Calculated properties

DFT (PBE) run on AgCoO2 (P4/mmm), at 8 GPa (remark: not the ground state) finished: magnetic moment = 0.75 Bohr magnetons per atom
GW (G₀W₀@PBEsol) run on Al2GaN3 (P-3m1, trigonal), (10-10) biaxial strain, ε_∥ = +3.6%, ε_⊥ = 0 finished: calculated electronic band gap = 3.34 eV; vs expt.: Al2GaN3 (alloy, P63mc): band gap = 4.87 eV (film, optical transmittance and reflectance)
DFT (PBEsol) run on Mg2Sb3AsO12 (Cmm2, orthorhombic) finished: transverse acoustic velocity v_T in polycrystalline form = 4.178 km s⁻¹, Debye temperature from elastic constants = 624.4 K
PET-OMat-S (machine-learned potential) run on NiV2 (Fm-3m, cubic) finished: min. optical phonon freq. at Γ (imag. as negative) = 216.6 cm⁻¹
DFT (PBEsol) run on Hf3Si3N8 (P-6, hexagonal) finished: electron band mass = 0.43 m0
DFT (r2SCAN) run on Sn6Cu5Au (P-3m1, trigonal), P = 4 GPa finished: mean density of states in a window of roughly ±0.4 eV centred on E_F = 0.292 states/eV per atom
PET-OMat-S (machine-learned potential) run on ordered Zn0.5Hg0.5S (P3m1, trigonal), constrained to the CdHgS2 lattice finished: compression modulus = 31 GPa
DFT (PBE) run on ordered Mg0.5Zn0.5Se (P3m1, trigonal) finished: electron band mass = 0.13 m0
DFT (PBE) run on K2TaNbO6 (P4mm), -0.75% uniaxial strain along [100] (remark: doubtful) finished: electron band mass = 0.42 m0
DFT (PBE) run on V3Zn3B (Fd-3m) finished: maximum site-projected spin moment = 0.000 μ_B
MACE-MPA-0 (machine-learned potential) run on PdNi3Si4 (Pm, monoclinic), uniaxial strain ε = -2.4% along [010] finished: E_strained − E_unstrained = 1.557 meV/atom, stress along the uniaxial loading direction (positive for tension) = -1.633 GPa
DFT (PBE) run on SnZnMg6 (P4/mmm, tetragonal) finished: formation energy per atom = -0.08 eV/atom
SevenNet-0 (machine-learned potential) run on cubic CsPbCl3 (Pm-3m), +1.6% biaxial strain in the (001) plane finished: volume per atom = 38.7 Å³/atom; vs expt.: unstrained CsPbCl3 (Pm-3m): volume = 35.22 Å³/atom (diffraction)
DFT (PBE) run on chromium nitride (CrN) (I4/mmm, tetragonal) (remark: doubtful) finished: mean density of states in a window of roughly ±0.4 eV centred on E_F = 0.505 states/eV per atom
PET-OMat-S (machine-learned potential) run on Co3Al5 (Pm), -2% biaxial strain in the (001) plane finished: volume per atom = 12.6 Å³/atom
DFT (LDA) run on 2H-gold finished: volume per atom = 16.9 Å³/atom; vs expt.: volume = 17.77 Å³/atom (diffraction)
MACE-MPA-0 (machine-learned potential) run on Sn2Mn3Sc3 (P-6m2, hexagonal) finished: min. optical phonon freq. at Γ (imag. as negative) = 46.06 cm⁻¹
DFT (PBEsol) run on rock-salt vanadium nitride, constrained to the TiN lattice finished: calculated electronic band gap = 0.00 eV; vs expt.: unstrained VN (NaCl type, Fm-3m): band gap = 0 eV (a metal, no gap)
SevenNet-l3i5 (machine-learned potential) run on Sr2NbSnO6 (P4/mmm) finished: G_VRH = 72.68 GPa, E_VRH = 187.3 GPa, elastic constant C11 = 298.3 GPa, elastic constant C12 = 68.79 GPa, elastic constant C13 = 83.34 GPa, elastic constant C33 = 263.0 GPa
PBE+U run on V3Mn4HgO12 (R-3, rhombohedral) finished: lattice parameter a = 10.84 Å, cell length c = 6.397 Å
PET-OMat-S (machine-learned potential) run on iron diantimonide (FeSb2) (Pnnm, orthorhombic) finished: min. optical phonon freq. at Γ (imag. as negative) = 89.22 cm⁻¹
DFT (PBEsol) run on CdZn2Mg3Te6 (P31m, trigonal) finished: min. optical phonon freq. at Γ (imag. as negative) = 34.02 cm⁻¹
RPBE run on sphalerite zinc selenide, uniaxial strain ε = +1% along [111] finished: volume per atom = 24.6 Å³/atom; vs expt.: unstrained ZnSe (F-43m): volume = 22.55 Å³/atom (diffraction)
LDA (VWN) run on 3R-MoSe2 (R3m), +1.5% biaxial strain in the (0001) plane finished: orientationally averaged effective hole mass (harmonic average) = 0.778 m0; vs expt.: MoSe2 (P63/mmc): hole mass = 0.6 m_e (monolayer, 80 K, micro-ARPES)